delafossite CuFeO2 (R-3m) | r2SCAN+rVV10 (remark: in its own antiferromagnetic order) | magnetization M: 0.00 μB per atom; vs measured: saturation moment per atom = 1.25 μB (delafossite, rhombohedral, powder, in a saturating field, 8 K, pulsed-field magnetization)